Computed values

CdMgSSe [P3m1], +0.75% biaxial strain in the (0001) plane | DFT-PBE | lattice constant a: 4.259 Å | lattice constant c: 6.788 Å | density: 3.859 g/cm³ | mean distance to the nearest neighbour: 2.528 Å | shortest distance from Mg to its first shell of neighbours: 2.465 Å | longest distance from Mg to its first shell of neighbours: 2.593 Å
silver orthovanadate [C2/c, No. 15], +1.5% biaxial strain in the (001) plane | DFT-r2SCAN | lattice constant a: 10.22 Å | lattice constant b: 5.062 Å | lattice constant c: 10.08 Å | density: 6.210 g/cm³ | mean distance to the nearest neighbour: 1.911 Å | shortest distance from O to its first shell of neighbours: 1.720 Å; vs experimental value: Ag3VO4 (C2/c): a = 10.176, b = 4.978, c = 10.214 Å (single crystal, 100 K, single-crystal X-ray diffraction, on the paper's own axes)
Mg5In2 [C2/m, No. 12] | DFT-PBEsol | lattice constant a: 15.76 Å | lattice constant b: 6.151 Å | lattice constant c: 7.347 Å | density: 3.678 g/cm³ | mean distance to the nearest neighbour: 2.944 Å | β of the conventional cell: 117.1 °
Li5NCl2 [R-3m], at 12 GPa | DFT-PBEsol | lattice constant a: 3.400 Å | lattice constant c: 26.09 Å | density: 2.281 g/cm³ | mean distance to the nearest neighbour: 2.050 Å | shortest distance from Li to its first shell of neighbours: 1.818 Å | longest distance from Li to its first shell of neighbours: 2.376 Å
HfVO4 [Pc, No. 7], no spin | DFT-PBEsol | lattice constant a: 4.915 Å | lattice constant b: 4.814 Å | lattice constant c: 5.303 Å | density: 7.821 g/cm³ | mean distance to the nearest neighbour: 1.897 Å
PbCaZrTiO6 [F-43m, No. 216] | DFT-PBE | lattice constant a: 8.087 Å | density: 6.057 g/cm³ | mean distance to the nearest neighbour: 2.154 Å
Co2GeSi [P21, No. 4] | DFT-PBEsol | lattice constant a: 4.475 Å | lattice constant b: 4.476 Å | lattice constant c: 4.486 Å | density: 8.079 g/cm³ | mean distance to the nearest neighbour: 2.321 Å | β of the conventional cell: 90.53 °
RuCuAl12 [Amm2, No. 38], at 10 GPa | DFT-PBEsol | lattice constant a: 8.537 Å | lattice constant b: 7.348 Å | lattice constant c: 6.415 Å | density: 4.031 g/cm³ | mean distance to the nearest neighbour: 2.490 Å | shortest distance from Ru to its first shell of neighbours: 2.454 Å
In3AsSb2 [I4/mmm] | DFT-PBE | lattice constant a: 4.258 Å | lattice constant c: 18.07 Å | density: 6.718 g/cm³ | mean distance to the nearest neighbour: 2.926 Å | shortest distance from In to its first shell of neighbours: 2.835 Å | longest distance from In to its first shell of neighbours: 3.153 Å
Zr2AgC [P63/mmc], +0.5% biaxial strain in the (0001) plane | DFT-PBEsol | lattice constant a: 3.275 Å | lattice constant c: 14.57 Å | density: 7.416 g/cm³ | mean distance to the nearest neighbour: 2.467 Å | shortest distance from C to its first shell of neighbours: 2.278 Å | longest distance from C to its first shell of neighbours: 2.278 Å
orthorhombic tin selenide [Pnma, No. 62], -0.8% biaxial strain in the (100) plane | rev-vdW-DF2 | lattice constant a: 11.73 Å | lattice constant b: 4.164 Å | lattice constant c: 4.426 Å | density: 6.072 g/cm³ | mean distance to the nearest neighbour: 2.782 Å | shortest distance from Sn to its first shell of neighbours: 2.782 Å; vs experimental value: SnSe (Pnma): a = 11.497, b = 4.151, c = 4.452 Å (powder XRD, on the paper's own axes); unstrained SnSe (orthorhombic, Pnma): density = 6.179 g/cm³ (300 K)
HfGeTiSiO8 [I-4m2, No. 119], at 10 GPa | DFT-PBEsol | lattice constant a: 6.365 Å | lattice constant c: 6.117 Å | density: 6.098 g/cm³ | mean distance to the nearest neighbour: 1.754 Å
beta-quartz silica, +1.5% biaxial strain in the (11-20) plane | DFT-PBE | lattice constant a: 5.169 Å | lattice constant c: 5.697 Å | density: 2.306 g/cm³ | mean distance to the nearest neighbour: 1.637 Å | shortest distance from O to its first shell of neighbours: 1.635 Å | longest distance from O to its first shell of neighbours: 1.640 Å; vs experimental value: unstrained SiO2 (β-quartz, P6222): a = 4.997, c = 5.455 Å (high-temperature phase), density = 2.53 g/cm³ (high-temperature phase)
niobium phosphide [Pnma, No. 62], +1.2% biaxial strain in the (100) plane | DFT-PBEsol | lattice constant a: 5.894 Å | lattice constant b: 3.335 Å | lattice constant c: 6.526 Å | density: 6.413 g/cm³ | mean distance to the nearest neighbour: 2.486 Å | shortest distance from Nb to its first shell of neighbours: 2.486 Å; vs experimental value: unstrained NbP (tetragonal, I41md): density = 6.5 g/cm³ (298 K)
CoTlFeO4 [Pnma, No. 62] | PBE+U | lattice constant a: 9.702 Å | lattice constant b: 6.534 Å | lattice constant c: 5.477 Å
rock-salt barium sulfide [Fm-3m, No. 225], at 2 GPa | DFT-r2SCAN | lattice constant a: 6.335 Å | density: 4.425 g/cm³ | mean distance to the nearest neighbour: 3.168 Å | shortest distance from Ba to its first shell of neighbours: 3.168 Å | longest distance from Ba to its first shell of neighbours: 3.168 Å | change in volume: -3.987 %; vs experimental value: BaS (cubic, Fm-3m) at ambient pressure: density = 4.25 g/cm³ (298 K); BaS (face-centered cubic, Fm-3m) at ambient pressure: a = 6.37 Å
Pt5NiGe3Si [Amm2] | DFT-PBEsol | lattice constant a: 7.365 Å | lattice constant b: 3.463 Å | lattice constant c: 11.95 Å | density: 13.96 g/cm³ | mean distance to the nearest neighbour: 2.466 Å | shortest distance from Pt to its first shell of neighbours: 2.409 Å
CoAg [P-6m2, No. 187] | DFT-PBE | lattice constant a: 2.709 Å | lattice constant c: 4.598 Å | density: 9.475 g/cm³ | mean distance to the nearest neighbour: 2.709 Å
antimony telluride [R-3m, No. 166], +1% biaxial strain in the (0001) plane | PBE+D3(BJ) | lattice constant a: 4.317 Å | lattice constant c: 29.50 Å | density: 6.553 g/cm³ | mean distance to the nearest neighbour: 3.045 Å | shortest distance from Te to its first shell of neighbours: 3.016 Å | longest distance from Te to its first shell of neighbours: 3.159 Å; vs experimental value: unstrained Sb2Te3 (Bi2Te3 type, R-3m): a = 4.26, c = 30.5 Å; unstrained Sb2Te3 (rhombohedral, R-3m): density = 6.5 g/cm³
TaNbO4 [Pmmm], +1% uniaxial strain along [010] | DFT-r2SCAN | lattice constant a: 2.868 Å | lattice constant b: 7.072 Å | lattice constant c: 7.012 Å | density: 7.889 g/cm³ | mean distance to the nearest neighbour: 2.011 Å | shortest distance from Nb to its first shell of neighbours: 2.011 Å
W2Re [Fmmm, No. 69], +1% biaxial strain in the (001) plane | DFT-PBEsol | lattice constant a: 3.158 Å | lattice constant b: 4.483 Å | lattice constant c: 13.16 Å | density: 19.75 g/cm³ | mean distance to the nearest neighbour: 2.692 Å | shortest distance from Re to its first shell of neighbours: 2.692 Å
Hf2W2N5 [C2/m], +1.5% biaxial strain in the (001) plane | DFT (LDA) | lattice constant a: 9.717 Å | lattice constant b: 4.295 Å | lattice constant c: 6.768 Å | density: 13.07 g/cm³ | mean distance to the nearest neighbour: 2.096 Å | shortest distance from N to its first shell of neighbours: 2.006 Å
GeScSb3S7 [P3m1], -1% uniaxial strain along [0001] | rVV10 | lattice constant a: 3.914 Å | lattice constant c: 21.34 Å | density: 4.148 g/cm³ | mean distance to the nearest neighbour: 2.683 Å | shortest distance from S to its first shell of neighbours: 2.535 Å | longest distance from S to its first shell of neighbours: 2.979 Å
Mg3Ag4In [R-3m, No. 166] | DFT-r2SCAN | lattice constant a: 4.693 Å | lattice constant c: 23.06 Å | density: 7.013 g/cm³ | mean distance to the nearest neighbour: 2.839 Å | shortest distance from In to its first shell of neighbours: 2.890 Å | longest distance from In to its first shell of neighbours: 2.924 Å
HfMoN2 [P-3m1, No. 164] | DFT-PBEsol | lattice constant a: 2.926 Å | lattice constant c: 5.757 Å | density: 11.76 g/cm³ | mean distance to the nearest neighbour: 2.205 Å
SnSi7C8 [P3m1, No. 156], +1.2% biaxial strain in the (0001) plane | DFT-r2SCAN | lattice constant a: 3.176 Å | lattice constant c: 20.59 Å | density: 3.798 g/cm³ | mean distance to the nearest neighbour: 1.898 Å | shortest distance from C to its first shell of neighbours: 1.843 Å | longest distance from C to its first shell of neighbours: 2.051 Å
In2ClI [Amm2, No. 38], -0.75% uniaxial strain along [010] | rev-vdW-DF2 | lattice constant a: 4.709 Å | lattice constant b: 4.643 Å | lattice constant c: 12.32 Å | density: 4.834 g/cm³ | mean distance to the nearest neighbour: 3.021 Å | shortest distance from I to its first shell of neighbours: 3.193 Å
ScIn2AlO6 [Cm], -1% biaxial strain in the (010) plane | DFT (LDA) | lattice constant a: 11.36 Å | lattice constant b: 3.130 Å | lattice constant c: 6.547 Å | density: 5.863 g/cm³ | mean distance to the nearest neighbour: 1.952 Å | shortest distance from Sc to its first shell of neighbours: 1.910 Å
WMoSeTe3 [P3m1, No. 156], +1% biaxial strain in the (0001) plane | rev-vdW-DF2 | lattice constant a: 3.512 Å | lattice constant c: 13.74 Å | density: 8.389 g/cm³ | mean distance to the nearest neighbour: 2.682 Å | shortest distance from Se to its first shell of neighbours: 2.578 Å | longest distance from Se to its first shell of neighbours: 2.578 Å
Sr2AsH [P4/mmm] | DFT-PBE | lattice constant a: 5.096 Å | lattice constant c: 4.116 Å | density: 3.902 g/cm³ | mean distance to the nearest neighbour: 2.730 Å | shortest distance from As to its first shell of neighbours: 3.275 Å | longest distance from As to its first shell of neighbours: 3.275 Å
MgZnSSe [Pmm2, No. 25], +1% uniaxial strain along [001] | DFT-PBE | lattice constant a: 4.006 Å | lattice constant b: 4.040 Å | lattice constant c: 5.786 Å | density: 3.559 g/cm³ | mean distance to the nearest neighbour: 2.437 Å | shortest distance from Mg to its first shell of neighbours: 2.469 Å
In5GaPAs5 [P3m1, No. 156], +0.75% biaxial strain in the (0001) plane | DFT-PBEsol | lattice constant a: 4.265 Å | lattice constant c: 20.68 Å | density: 5.350 g/cm³ | mean distance to the nearest neighbour: 2.575 Å | shortest distance from P to its first shell of neighbours: 2.546 Å | longest distance from P to its first shell of neighbours: 2.588 Å